When NbP (P$\bar{6}$m2, #187) ((0001) in-plane biaxial strain of +0.5%) is calculated with WC, the theoretical VBM–CBM gap is 0.00 eV. Experiment gives unstrained NbP (non-centrosymmetric tetragonal, I41md) a band gap of 0 eV (metallic, no gap).
We ran revPBE on cesium silver indium chloride double perovskite (Fm-3m, #225) (at 1 gigapascals) and found that its theoretical VBM–CBM gap is 1.17 eV.
We ran HSE06@PBE on B-type La$_{2}$O$_{3}$ (C2/m, #12) and found that its theoretical VBM–CBM gap is 5.37 eV. In experiments on La2O3 (P-3m1), the band gap is 6.0 eV (indirect, approximate).
We ran PBE+D3(BJ) on AlTaS$_{4}$ (P$\bar{6}$m2, #187) and found that its theoretical VBM–CBM gap is 0.00 eV.
When SrO$_{2}$ (I4/mmm, #139) is calculated with GGA-PBEsol, the theoretical VBM–CBM gap is 2.76 eV.
We ran HSE06@PBE on Al$_{6}$PAs$_{3}$Sb$_{2}$ (P3m1, #156) ((10$\bar{1}$0) in-plane biaxial strain of +0.8%) and found that its theoretical VBM–CBM gap is 0.91 eV.
We ran GGA-PBE on HfZrTi2O8 (I-4) (+1% biaxial strain in the (001) plane) and found that its theoretical VBM–CBM gap is 3.08 eV.
We ran HSE06@PBE on an isolated sheet of GaTe (same cell size and shape as GaSe) and found that its theoretical VBM–CBM gap is 1.40 eV.